compound  symmetry  experimental value  functional  bulk elastic modulus [GPa]
GdVO4  I41/amd  bulk modulus = 114.6 GPa (powder, ultrasonic measurements)  r²SCAN  134
hexagonal zirconium niobium germanide Zr3Nb2Ge3  P6_3/mcm  -  r²SCAN  148